DFT results

formula, space group, method, shear modulus [GPa], Young's modulus [GPa], Poisson ratio, density [g/cm³], hydrostatic bulk modulus [GPa], universal anisotropy index, experiment
NaPrTiO4, P4/nmm, r2SCAN meta-GGA, 57.1, 149, 0.30, 5.02, 125, 0.51, -
C9H6FNO3S, No. 2, r2SCAN+rVV10, 5.8, 15.2, 0.32, 1.75, 12.7, 4.9, -
SrCuSb, No. 187, r2SCAN+rVV10, 35.7, 88.2, 0.24, 5.82, 54.3, 0.33, "SrCuSb (P63/mmc): shear modulus = 35 GPa (polycrystal, 99% dense, 295 K, sing-around ultrasonics), Young's modulus = 85 GPa (polycrystal, 99% dense, 295 K, sing-around ultrasonics)"
Y3CuO6, No. 2, r2SCAN meta-GGA, 68.3, 178, 0.30, 5.50, 147, 0.91, -
ordered Ta0.25Nb0.75Zn2, No. 156, r2SCAN meta-GGA, 95.5, 238, 0.25, 9.26, 158, 0.01, -
MgZr6N, P-1, r2SCAN meta-GGA, 39.2, 102, 0.30, 5.82, 82.8, 1.5, -
NaSr2IO6, No. 14, r2SCAN meta-GGA, 46.8, 117, 0.26, 5.14, 79.0, 0.26, -
La3BiTe2, Immm, r2SCAN+rVV10, 29.2, 74.9, 0.28, 7.04, 57.9, 3.1, -
MgZrInGa, No. 47, r2SCAN meta-GGA, 58.2, 142, 0.22, 6.33, 85.3, 0.04, -
MnNiP, No. 189, r2SCAN meta-GGA, 85.1, 213, 0.25, 6.79, 141, 0.02, -
sphene (calcium titanium silicate), No. 15, r2SCAN meta-GGA, 75.5, 191, 0.27, 3.54, 131, 1.3, "density = 3.5 g/cm³ (titanite), bulk modulus = 131.4 GPa (titanite A2/a, isothermal, high-pressure A2/a phase, fit to data above 3.6 GPa, K' fixed at 4, high-pressure X-ray diffraction)"
ScCoGa2, No. 63, r2SCAN meta-GGA, 50.0, 132, 0.32, 6.62, 119, 1.8, -
Ti2VGa3, No. 71, r2SCAN meta-GGA, 64.9, 165, 0.27, 6.28, 120, 1.8, -
Mg3TaRh4, No. 166, r2SCAN meta-GGA, 80.5, 206, 0.28, 9.22, 158, 0.04, -
CaYIn4O8, No. 160, r2SCAN meta-GGA, 40.8, 111, 0.36, 5.81, 132, 0.29, -
MnTaMoO6, No. 102, r2SCAN+U, 86.3, 224, 0.30, 6.82, 187, 0.96, -